DFT results

Calculations on Li$_{3}$Zn$_{2}$ (space group R$\bar{3}$m) with r²SCAN yield a ρ$_{ph}$(300 K) in the ab plane of 11.52 μΩ-cm, a ρ$_{c}$ (phonon-limited, 300 K) of 30.59 μΩ-cm, an e-ph coupling constant of 0.526 and a conduction-electron mean free path at 300 K of 7.832 nm. In experiments on Ni3Sn2S2 (R-3m) at ambient pressure, the resistivity is 40 μΩ cm (polycrystal, 98% dense, 300 K, Linseis LSR3-800). Calculations on shandite-type Ni$_{3}$Sn$_{2}$S$_{2}$ (at 7.5 GPa) with GGA-PBEsol yield a ρ$_{ph}$(300 K) in the ab plane of 24.95 μΩ-cm, a ρ$_{c}$ (phonon-limited, 300 K) of 54.07 μΩ-cm, an e-ph coupling constant of 0.342 and a conduction-electron mean free path at 300 K of 6.745 nm. Calculations on ZrNb2C3 (space group P-3m1) with GGA-PBEsol yield a ρ$_{ph}$(300 K) in the ab plane of 22.73 μΩ-cm, a ρ$_{c}$ (phonon-limited, 300 K) of 22.13 μΩ-cm, an e-ph coupling constant of 0.617 and a conduction-electron mean free path at 300 K of 5.138 nm. In experiments on unstrained TiC (NaCl type, Fm-3m), the resistivity is 52 μΩ cm (298 K). In experiments on unstrained TiC (face centered cubic, Fm-3m), the resistivity is 60 μΩ cm (293 K). With r²SCAN, we obtain for rock-salt TiC (space group Fm-3m) (-1.6% biaxial strain in the (001) plane) a ρ$_{ph}$(300 K) in the ab plane of 10.40 μΩ-cm, a ρ$_{c}$ (phonon-limited, 300 K) of 11.63 μΩ-cm, an e-ph coupling constant of 0.199 and a conduction-electron mean free path at 300 K of 25.46 nm. With GGA-PBEsol, we obtain for HfTa$_{3}$Al$_{2}$C$_{2}$ (space group P3m1) (at the lattice parameters of HfZr$_{3}$Al$_{2}$C$_{2}$) a ρ$_{ph}$(300 K) in the ab plane of 34.83 μΩ-cm, a ρ$_{c}$ (phonon-limited, 300 K) of 62.71 μΩ-cm, an e-ph coupling constant of 0.440 and a conduction-electron mean free path at 300 K of 4.811 nm. When PdTe2 (CdI2 type, P-3m1) at ambient pressure is measured, the resistivity is 60 μΩ cm (ceramic, 300 K, electrical resistivity). When PdTe2 (CdI2-type trigonal, P-3m1) at ambient pressure is measured, the resistivity is 36.8 μΩ cm (single crystal, in the basal plane, 300 K, four-probe resistivity). When PdTe2 (P-3m1) at ambient pressure is measured, the electron–phonon coupling constant is 0.59 (polycrystal, by McMillan's formula, McMillan formula with mu* = 0.13). Calculations on merenskyite (PdTe$_{2}$) (at 3 GPa) with GGA-PBEsol yield a ρ$_{ph}$(300 K) in the ab plane of 13.35 μΩ-cm, a ρ$_{c}$ (phonon-limited, 300 K) of 15.82 μΩ-cm, an e-ph coupling constant of 0.452 and a conduction-electron mean free path at 300 K of 9.425 nm. Calculations on δ-Al$_{3}$Ni$_{2}$ with GGA-PBEsol yield a ρ$_{ph}$(300 K) in the ab plane of 4.647 μΩ-cm, a ρ$_{c}$ (phonon-limited, 300 K) of 6.578 μΩ-cm, an e-ph coupling constant of 0.136 and a conduction-electron mean free path at 300 K of 28.65 nm. Measurements on unstrained Ni3Si (Pm-3m) find a resistivity of 93 μΩ cm (293 K). With GGA-PBEsol, we obtain for Ni$_{3}$Si (space group Pm$\bar{3}$m) (uniaxial strain ∥ [111]: -0.8%) (remark: doubtful) a ρ$_{ph}$(300 K) in the ab plane of 36.35 μΩ-cm, a ρ$_{c}$ (phonon-limited, 300 K) of 35.36 μΩ-cm, an e-ph coupling constant of 0.109 and a conduction-electron mean free path at 300 K of 10.83 nm.